According to r2SCAN+U, CrMnGeO6 (space group #31) has a computed band-gap energy of 0.00 eV.

At the r2SCAN level, W2NiB2 (space group Immm) shows a computed band-gap energy of 0.00 eV.

According to r2SCAN, PbNa2P4O12 (space group #125) has a computed band-gap energy of 5.64 eV.

According to HSE06, the aluminum vanadium oxide AlVO4 (space group #109) has a computed band-gap energy of 2.09 eV.

At the r2SCAN level, the strontium platinum silicide SrPtSi (space group #14) shows a computed band-gap energy of 0.00 eV.

According to HSE06, the rubidium gold sulfide Rb3AuS2 (space group #167) has a computed band-gap energy of 3.32 eV.

At the HSE06 level, CaZrB2O6 (space group #167) shows a computed band-gap energy of 6.31 eV.

At the r2SCAN level, Li2Ti2O5 (space group Imma) (no spin) shows a computed band-gap energy of 2.26 eV.

According to HSE06, sylvanite (AuAgTe4) has a computed band-gap energy of 0.09 eV. In the lab, it shows a band gap of 0 eV (metallic, no gap).

According to r2SCAN, HoHO (space group F-43m) (remark: 4f levels left out) has a computed band-gap energy of 4.21 eV.

At the HSE06 level, Cs2SnSb2 (space group Ibam) shows a computed band-gap energy of 1.21 eV.

At the HSE06 level, Na2CdPb intermetallic (space group #194) shows a computed band-gap energy of 0.00 eV.